{"compound": "Ba₂TiSnO₆", "space_group": "P4/mmm, tetragonal", "system": "at p = 4 GPa", "method": "MACE-MPA-0 (machine-learned potential)", "cell volume per atom [A^3/atom]": 13.5}
{"compound": "InBPAs", "space_group": "Pmm2, orthorhombic", "method": "PET-MAD-S 1.6 (machine-learned potential)", "Debye temperature from elastic wave velocities [K]": 372.0}
{"compound": "TiTaO₄", "space_group": "P4̄m2, tetragonal", "method": "MACE-MPA-0 (machine-learned potential)", "cell volume per atom [A^3/atom]": 10.5}
{"compound": "In₃GaSe₃S", "space_group": "P3m1, trigonal", "method": "r2SCAN+rVV10", "C13 [GPa]": 12.25, "C33 [GPa]": 32.94, "C44 [GPa]": 9.56}
{"compound": "PbS2", "space_group": "I4/mcm", "system": "-1% biaxial strain in the (100) plane", "method": "SevenNet-l3i5 (machine-learned potential)", "strain energy per atom [meV per atom]": 0.827, "⟨σ∥⟩ (tension positive) [GPa]": -0.559}
{"compound": "SnSeTe", "system": "2D slab", "method": "r2SCAN", "average in-plane Young's modulus of the sheet [N/m]": 45.74}
{"compound": "Bi₂SbTe₃", "space_group": "P3m1, trigonal", "system": "+1.2% [11̄00] uniaxial strain", "method": "PBEsol+D3", "theoretical energy gap [eV]": 0.00}
{"compound": "PtCoNi₂Si₄", "space_group": "Pm, monoclinic", "system": "-0.8% [010] uniaxial strain", "method": "GFN1-xTB (tight binding)", "remark": "doubtful: it relaxed to a cell whose proportions differ from the given one's by over 8%", "strain energy per atom [meV per atom]": 0.161, "applied uniaxial stress (σ > 0 for tension) [GPa]": -0.642}
{"compound": "RhIrO₄", "space_group": "Cmmm, orthorhombic", "system": "-0.8% [001] uniaxial strain", "method": "PBEsol", "theoretical energy gap [eV]": 0.00}
{"compound": "GeSe", "system": "sheet, +0.75% uniaxial strain along a shortest lattice vector", "method": "LDA", "theoretical energy gap [eV]": 0.87}
{"compound": "spinel LiV₂O₄", "method": "PBEsol", "density of states within about 0.4 eV of the Fermi energy [states/eV per atom]": 0.623, "near-EF spin polarization [%]": 68.75, "largest local magnetic moment (spin contribution) [μ_B]": 0.996}
{"compound": "Mo₆PbSe₄S₄", "space_group": "P1̄, triclinic", "system": "biaxial ε∥ = +0.5%, (001) plane", "method": "PBE", "maximum distance from Pb to its first-shell neighbors [Å]": 3.316, "strain perpendicular to the (001) plane [%]": -0.399}
{"compound": "In₂PAs", "space_group": "Pmm2, orthorhombic", "system": "biaxial ε∥ = +4.5%, (001) plane", "method": "PBEsol", "cell volume per atom [A^3/atom]": 27.7}
{"compound": "ReMoSe₄", "system": "2D slab", "method": "PBEsol", "work function Φ [eV]": 4.33}
{"compound": "InSb3Se3Te3", "space_group": "Cm", "method": "PBE+D3(BJ)", "mean distance between the indium site and the 5 closest atoms [Å]": 2.815}
{"compound": "GaAl₅P₂Sb₄", "space_group": "Cm, monoclinic", "method": "mBJ", "hole effective mass (harmonic mean over directions) [m0]": 0.323}
{"compound": "MnNiF₄", "space_group": "Cmmm, orthorhombic", "method": "PET-OMat-S (machine-learned potential)", "cell volume per atom [A^3/atom]": 12.6}
{"compound": "W2Se3S", "system": "sheet", "method": "r2SCAN+rVV10", "remark": "doubtful", "EA [eV]": 3.88}
{"compound": "TaPtS₃Se", "system": "2D slab", "method": "r2SCAN", "density of states within about 0.2 eV of the Fermi energy [states/eV per atom]": 0.608}
{"compound": "Pb₂SnS₂Se", "space_group": "Imm2, orthorhombic", "system": "+3% biaxial strain parallel to (001), zero out-of-plane strain", "method": "PBEsol", "strain energy per atom [meV per atom]": 17.44, "⟨σ∥⟩ (tension positive) [GPa]": 3.443}
{"compound": "ZrWSi₂", "space_group": "Pmmm, orthorhombic", "system": "at p = 3 GPa", "method": "PET-OMat-S (machine-learned potential)", "cell volume per atom [A^3/atom]": 16.0}
{"compound": "GeSi₄C₅", "space_group": "P3m1, trigonal", "system": "with the lattice vectors of SnSi₄C₅", "method": "PBEsol", "mean NN distance [Å]": 1.939, "mean distance between the germanium site and the 4 closest atoms [Å]": 1.989}
{"compound": "LiCa₂ReO₆", "space_group": "Fm3̄m, cubic", "method": "r2SCAN", "theoretical smallest direct gap [eV]": 2.100}
{"compound": "Li₂MgPb", "space_group": "Fm3̄m, cubic", "experiment": "volume = 19.49 Å³/atom (diffraction)", "method": "PBE", "cell volume per atom [A^3/atom]": 19.9}
{"compound": "Ti₃MoSi₃Ge", "space_group": "Pm, monoclinic", "method": "r2SCAN", "cell length a [Å]": 4.461, "b [Å]": 3.536, "lattice parameter c [Å]": 7.498, "mass per unit volume [g/cc]": 5.566, "mean NN distance [Å]": 2.562, "lattice parameter β (conventional cell) [deg]": 90.05}
{"compound": "Li₂InFeO₄", "space_group": "I4̄m2, tetragonal", "system": "sheared by +3.6% between the [100] and [001] axes", "method": "SevenNet-0 (machine-learned potential)", "strain energy per atom [meV per atom]": 2.748, "shear stress [GPa]": 2.358}
{"compound": "InGaNSb", "space_group": "R3m, rhombohedral", "method": "WC", "density of states within about 0.2 eV of the Fermi energy [states/eV per atom]": 0.211}
{"compound": "Y3Sc2InN6", "space_group": "P3m1", "method": "PBEsol", "electron effective mass [m0]": 0.29}
{"compound": "Ba₅In₄S₇Te₄", "space_group": "Imm2, orthorhombic", "system": "biaxial ε∥ = +2%, (001) plane", "method": "MACE-MPA-0+D3(BJ) (machine-learned potential)", "strain energy per atom [meV per atom]": 4.931, "⟨σ∥⟩ (tension positive) [GPa]": 1.208}
{"compound": "WP2", "space_group": "C2/m", "method": "r2SCAN", "density of states within about 0.2 eV of the Fermi energy [states/eV per atom]": 0.240}
{"compound": "NbN", "space_group": "Fm3̄m, cubic", "method": "vdW-DF-cx", "remark": "doubtful", "density of states within about 0.2 eV of the Fermi energy [states/eV per atom]": 0.448}
{"compound": "YFe₃GaBi", "space_group": "P6̄m2, hexagonal", "system": "with the lattice vectors of YRu₃GaBi", "method": "PBE", "remark": "doubtful", "near-EF spin polarization [%]": 3.10}